## PbSi3C2Ge2 (space group Cm, no. 8)
MS2 results
atomic volume: 18.0 Å³/atom

## fcc Ir (space group Fm-3m, no. 225), under 3 GPa pressure
MEAM (force field) results
atomic volume: 14.0 Å³/atom
measured: Ir (Fm-3m) at ambient pressure: volume 14.15 Å³/atom (diffraction)

## ordered MnZr0.5Ti0.5O3 (space group R3, no. 146), uniaxially strained by +0.5% along [1-100]
GGA-PBEsol results
atomic volume: 11.2 Å³/atom

## InMgBiH6 (space group P3m1, no. 156)
WC results
atomic volume: 13.6 Å³/atom

## ordered In0.5Ga0.5S (space group P6_3mc, no. 186), biaxially strained by +3% in the (0001) plane
r2SCAN+D3(BJ) results
atomic volume: 24.8 Å³/atom

## hcp Cu (space group P6_3/mmc, no. 194)
DFT-LDA results
atomic volume: 11.0 Å³/atom
measured: Cu (Fm-3m): volume 11.81 Å³/atom (diffraction)

## Bi4O4TeSe (space group Cmmm, no. 65), uniaxially strained by +2% along [010]
MACE-MPA-0 (machine-learned potential) results
atomic volume: 20.1 Å³/atom

## LaI2 (space group I4/mmm)
PBE+D3 results
atomic volume: 35.8 Å³/atom
measured: volume 35.81 Å³/atom (diffraction)

## ordered Cd0.25Zn0.75Se (space group P-43m, no. 215), biaxially strained by +1.6% in the (001) plane
MACE-MPA-0 (machine-learned potential) results
atomic volume: 25.5 Å³/atom

## In3Al2As5 (space group I-4m2)
GGA-PBEsol results
atomic volume: 26.0 Å³/atom

## LiAg2Al (space group P4/mmm), P4/mmm order with 33% unlike pairs
r2SCAN meta-GGA results
atomic volume: 15.5 Å³/atom
measured: LiAg2Al (Fm-3m): volume 15.74 Å³/atom (diffraction)

## MgCuO2 (space group P2_1/m, no. 11)
r2SCAN meta-GGA results
atomic volume: 9.8 Å³/atom

## FeSi-type OsSi
GGA-PBEsol results
atomic volume: 13.4 Å³/atom
measured: volume 13.22 Å³/atom (diffraction)

## Ti5RuAlC3 (space group R3m), +1% uniaxial strain along [0001]
r2SCAN meta-GGA results
atomic volume: 12.7 Å³/atom

## RbSbP2 (space group Fd-3m, no. 227)
GGA-PBE results
atomic volume: 47.4 Å³/atom

## ordered Sn1.5Ge1.5P4 (space group R-3m, no. 166)
GGA-PBE results
atomic volume: 22.2 Å³/atom